Calculated properties

Q: What does DFT (PBE) give for a (001) slab of orthorhombic tantalum niobium carbide (Ta<sub>2</sub>NbC<sub>3</sub>) (Immm) (9.5 Å film)?
A: The average nearest-neighbor distance is 2.175 Å, the vertical distance between the film's topmost and bottommost nuclei is 7.972 Å and the closest atom–atom distance is 2.102 Å.

Q: What does DFT-LDA give for a two-dimensional structure of monoclinic NbSn<sub>2</sub>S<sub>4</sub>Se<sub>2</sub> (Cm) (2 layers) (remark: doubtful)?
A: The work function is 5.82 eV.

Q: What does r2SCAN meta-GGA give for cubic PaSO (F-43m)?
A: The cell parameter a is 6.028 Å.

Task: estimate the MACE-MPA-0+D3(BJ) (machine-learned potential) result for monoclinic ordered ZrS<sub>0.5</sub>Se<sub>1.5</sub> (Cm).
Answer: compression modulus 35 GPa

Task: estimate the PW91 result for monoclinic gallium aluminum nitride (Ga<sub>2</sub>AlN<sub>3</sub>) (Cm).
Answer: calculated maximum gap around the Fermi energy 2.692 eV and calculated occupied-unoccupied gap 2.692 eV
As measured, Ga2AlN3 (alloy, P63mc) has a band gap of 4.09 eV (film, photoluminescence peak).

Q: What does DFT-LDA give for rhombohedral In<sub>2</sub>Al<sub>3</sub>P<sub>2</sub>As<sub>3</sub>(11-20) (R3m) (6.1 Å film)?
A: The specific surface energy is 0.85 J/m^2.

Task: estimate the DFT (PBE) result for Fe2Si (P-3m1).
Answer: cell parameter a 3.941 Å, unit cell dimension c 4.852 Å, D<sub>calc</sub> 7.111 g/cm^3, average nearest-neighbor distance 2.392 Å and closest atom–atom distance 2.375 Å
As measured, Fe2Si (P-3m1) has a = 4.05, c = 5.09 Å (hexagonal). As measured, Fe2Si (phase not stated) has a density of 7 g/cm³.

Task: estimate the BLYP result for hexagonal ordered W<sub>0.5</sub>Mo<sub>0.5</sub>C(11-20) (P-6m2) (8.7 Å film).
Answer: mean density of states in a window of roughly ±0.2 eV centred on E<sub>F</sub> 0.446 states/eV per atom

Task: estimate the DFT (PBEsol) result for orthorhombic ordered Sc<sub>0.5</sub>In<sub>0.5</sub>N (Pmm2) (remark: doubtful).
Answer: m<sub>e</sub>* 0.30 m_e

Task: estimate the DFT (PBE) result for the (11-20) surface of InGa2Al2Sb5 (R3m) (8.9 Å film).
Answer: calculated direct gap E<sub>g</sub>,dir 0.990 eV

Q: What does PBE+D3(BJ) give for vanadium on the Mo site in trigonal WMoSSe<sub>3</sub> (P3m1) (1 in 4)?
A: The cell parameter a is 3.249 Å, the unit cell dimension c is 12.49 Å, the ⟨d⟩ from the doped site to its 6 NNs is 2.472 Å and the volume change per atom is -0.710 %.

Q: What does DFT (PBEsol) give for monoclinic zirconia(010) (7.8 Å film)?
A: The ionization potential (IP) is 3.67 eV.

Q: What does RPBE give for the (100) surface of Nb2CN (C2/m) (13.4 Å film)?
A: The mean density of states in a window of roughly ±0.2 eV centred on E<sub>F</sub> is 0.374 states/eV per atom.

Task: estimate the r2SCAN meta-GGA result for Zr<sub>Sc</sub> in monoclinic yttrium scandium tantalum oxide (YScTa<sub>2</sub>O<sub>8</sub>) (P2) (1 in 4).
Answer: cell parameter a 4.991 Å, b-axis lattice constant 5.630 Å, unit cell dimension c 5.191 Å, ⟨d⟩ from the doped site to its 6 NNs 2.153 Å and volume change per atom -0.417 %

Task: estimate the revPBE result for F substituting for O (site 8 of 8) in HfTi2SiO8 (Pm) (12.5% F).
Answer: calculated maximum gap around the Fermi energy 2.822 eV and calculated occupied-unoccupied gap 0.000 eV

Q: What does MACE-MPA-0 (machine-learned potential) give for tetragonal germanium dioxide (I4/mmm)?
A: The mean atomic volume is 14.4 Å³ per atom.
Experiment gives GeO2 (P42/mnm) a volume of 9.21 Å³/atom (diffraction).

Task: estimate the DFT (PBEsol) result for a neutral As vacancy (site 1 of 3) in Al5PAs3Sb (R3m) (70-atom cell) (remark: doubtful).
Answer: total magnetization of the cell 0.400 μ_B and largest local magnetic moment (spin contribution) 0.020 μ_B

Q: What does DFT-LDA give for orthorhombic Cd<sub>2</sub>Hg<sub>2</sub>Zn<sub>4</sub>P<sub>4</sub>BrCl<sub>3</sub> (Fmm2)?
A: The direction-averaged hole mass m<sub>h</sub> (harmonic mean) is 0.528 m_e.

Task: estimate the DFT (PBE) result for rhombohedral intermetallic FeNi(11-20) (R-3m) (7.6 Å film).
Answer: mean density of states in a window of roughly ±0.2 eV centred on E<sub>F</sub> 1.108 states/eV per atom, spin polarization near the Fermi level -63.21 % and largest local magnetic moment (spin contribution) 2.937 μ_B

Task: estimate the rev-vdW-DF2 result for a two-dimensional structure of orthorhombic Sn<sub>2</sub>SbS<sub>2</sub>I<sub>3</sub> (Cmc2<sub>1</sub>) (1 layer).
Answer: calculated bandgap energy 1.14 eV
In experiments on bulk Sn2SbS2I3 (orthorhombic, Cmcm), the band gap is 1.77 eV.

Task: estimate the PBE+D3(BJ) result for neutral S<sub>Mo</sub> in trigonal WMoS<sub>3</sub>Se (P3m1) (24-atom cell).
Answer: mean radial shift ⟨Δr⟩ of the defect's first neighbours (negative if inward) 0.097 Å and max. displacement of host atoms 0.137 Å

Q: What does PBE+D3(BJ) give for a two-dimensional structure of rhombohedral AsSbSe<sub>2</sub>Te (R3m) (3 layers) (remark: doubtful)?
A: The conduction band minimum below the vacuum level is 4.91 eV.

Task: estimate the r2SCAN meta-GGA result for tetragonal intermetallic Ti<sub>2</sub>Ag (I4/mmm).
Answer: mean atomic volume 17.1 Å³ per atom

Task: estimate the DFT-LDA result for rhombohedral TaSeTe (R3m) (remark: doubtful).
Answer: mean density of states in a window of roughly ±0.4 eV centred on E<sub>F</sub> 0.687 states/eV per atom

Q: What does r2SCAN meta-GGA give for rhombohedral MoSeTe (R3m)?
A: The calculated bandgap energy is 0.66 eV.

Task: estimate the DFT (PBEsol) result for Ge<sub>Al</sub> in fluorite-type platinum dialuminide (1 in 16).
Answer: mean density of states in a window of roughly ±0.4 eV centred on E<sub>F</sub> 0.381 states/eV per atom

Q: What does PET-MAD-S 1.6 (machine-learned potential) give for hexagonal intermetallic ZrRuV (P-62m)?
A: The G<sub>Hill</sub> is 29.65 GPa, the isotropic Young's modulus in the Voigt–Reuss–Hill (VRH) scheme is 83.31 GPa, the C11 is 217.2 GPa, the C12 is 145.0 GPa, the C13 is 129.9 GPa and the C33 is 140.2 GPa.

Task: estimate the WC result for tetragonal intermetallic PdAu<sub>2</sub>(001) (I4/mmm) (18.1 Å film) (remark: doubtful: the k-mesh, or the interpolation on it, may be too coarse).
Answer: mean density of states in a window of roughly ±0.2 eV centred on E<sub>F</sub> 0.407 states/eV per atom

Task: estimate the MS2 result for a two-dimensional structure of 2H-tungsten ditelluride (2 layers).
Answer: ionization potential (IP) 4.76 eV

Task: estimate the DFT (PBEsol) result for neutral Zr<sub>V</sub> in cubic intermetallic VZr (Pm-3m) (32-atom cell).
Answer: mean density of states in a window of roughly ±0.4 eV centred on E<sub>F</sub> 1.370 states/eV per atom, spin polarization near the Fermi level -1.59 %, total magnetization of the cell 1.487 μ_B and largest local magnetic moment (spin contribution) 1.773 μ_B

Task: estimate the DFT (PBEsol) result for a (001) film of WSi2 (about 12 Å thick).
Answer: mean density of states in a window of roughly ±0.2 eV centred on E<sub>F</sub> 0.477 states/eV per atom

Q: What does r2SCAN+D3(BJ) give for a sheet of InTe (R3m) (2 layers)?
A: The conduction band minimum below the vacuum level is 3.96 eV.